When ordered Mg0.75Zn0.25O (space group Cmmm, No. 65) ((001) in-plane biaxial strain of -1.2%) is calculated with MACE-MPA-0 (machine-learned potential), the V/N is 9.6 Å³ per atom.
In the lab, Al2O3 (R-3c) shows a volume of 8.50 Å³/atom (diffraction). When corundum (Al2O3) is calculated with MACE-MPA-0 (machine-learned potential), the V/N is 8.7 Å³ per atom.
We ran MACE-MPA-0 (machine-learned potential) on MgCd2N2 (space group I4/mmm, No. 139) and found that its V/N is 15.2 Å³ per atom.
When ordered In0.5Al0.5N (space group Pmn2_1, No. 31) ((001) in-plane biaxial strain of -1.5%) is calculated with PBE, the V/N is 12.8 Å³ per atom.
When ordered AlTe0.25Se0.25S0.5 (space group P3m1, No. 156) is calculated with PET-OMAD-S+D3(BJ) (machine-learned potential), the V/N is 23.0 Å³ per atom.
Measurements on AgLi (Pm-3m) find a volume of 15.90 Å³/atom (diffraction). We ran PBE on CsCl-type AgLi (space group Pm-3m, No. 221) and found that its V/N is 16.1 Å³ per atom.
When SiGe2C (space group P3m1, No. 156) is calculated with rev-vdW-DF2, the V/N is 16.8 Å³ per atom.
We ran PBE on ordered Hf0.5Zr0.5O2 (space group P2_1/m, No. 11) ((010) in-plane biaxial strain of -1.2%) and found that its V/N is 11.2 Å³ per atom.
We ran rigid-ion Morse (force field) on SnTiBa2O6 (space group Amm2, No. 38) (remark: doubtful) and found that its V/N is 13.4 Å³ per atom.
When Nb2VZrHfN5 (space group Imm2, No. 44) is calculated with SevenNet-l3i5 (machine-learned potential), the V/N is 11.0 Å³ per atom.
When MoTiNb2S8 (space group Cm, No. 8) is calculated with MACE-MPA-0 (machine-learned potential), the V/N is 22.3 Å³ per atom.
When PdFe2Cr3O8 (space group C2/m, No. 12) is calculated with PBE+U, the V/N is 11.4 Å³ per atom.
We ran PBEsol on Sn3C2Ge (space group P63mc) (-1.5% biaxial strain in the (0001) plane) and found that its V/N is 19.1 Å³ per atom.
We ran LDA on Ga2PN (space group P-4m2, No. 115) (ordered P222 structure) and found that its V/N is 15.2 Å³ per atom.
When NbTiHfN3 (space group Imm2, No. 44) is calculated with PBEsol, the V/N is 10.4 Å³ per atom.
When Hf3SSe5 (space group R3, No. 146) ((0001) in-plane biaxial strain of +0.5%) is calculated with rev-vdW-DF2, the V/N is 24.6 Å³ per atom.
In the lab, TiPbO3 (P4mm) shows a volume of 12.62 Å³/atom (298 K, diffraction). We ran PBE on TiPbO3 (space group Amm2, No. 38) and found that its V/N is 13.1 Å³ per atom.
We ran r2SCAN on NbTi2Ge6 (space group C222, No. 21) ((010) in-plane biaxial strain of -1%) and found that its V/N is 15.6 Å³ per atom.
When cubic SrHfO3 (space group Pm-3m) is calculated with r2SCAN (remark: doubtful), the V/N is 13.8 Å³ per atom.
When ordered Ge0.3Si0.7 (space group Imm2, No. 44) is calculated with PBEsol, the V/N is 20.9 Å³ per atom.
When Mn4KO8 (space group C2/m, No. 12) is calculated with PBE+U, the V/N is 15.3 Å³ per atom.
We ran LDA on Ge2Al2S5 (space group P-3m1) and found that its V/N is 18.0 Å³ per atom.
When Sr2ScTaO6 (space group Amm2) is calculated with PBEsol, the V/N is 13.2 Å³ per atom.
When B20 RuGe (space group P2_13, No. 198) ((001) in-plane biaxial strain of -0.75%) is calculated with MACE-MPA-0+D3(BJ) (machine-learned potential), the V/N is 14.1 Å³ per atom.
When ordered MgS0.2Se0.4Te0.4 (space group Imm2, No. 44) is calculated with r2SCAN, the V/N is 28.2 Å³ per atom.
We ran PBEsol on SnCdRh2 (space group Fm-3m, No. 225) and found that its V/N is 16.1 Å³ per atom.
When Ca3Ag3P2Bi (space group P-6) is calculated with PBEsol, the V/N is 21.2 Å³ per atom.
We ran PBEsol on MoW2N3 (space group R3, No. 146) ((0001) in-plane biaxial strain of +0.8%) and found that its V/N is 11.7 Å³ per atom.
When SnHfLaNaO6 (space group I-4, No. 82) is calculated with PBEsol, the V/N is 13.0 Å³ per atom.
Experiment gives ZrSi (Cmcm) a volume of 17.49 Å³/atom (diffraction). We ran PBEsol on ZrSi (space group Cmmm, No. 65) and found that its V/N is 17.5 Å³ per atom.
In the lab, CaF2 (Fm-3m) at ambient pressure shows a volume of 13.50 Å³/atom (100 K, diffraction). We ran PET-OMat-S (machine-learned potential) on orthorhombic CaF2 (under 2.5 GPa pressure) and found that its V/N is 12.5 Å³ per atom.
We ran PBEsol on ordered Mg0.25Cd0.25Zn0.5S (space group Cm, No. 8) and found that its V/N is 21.4 Å³ per atom.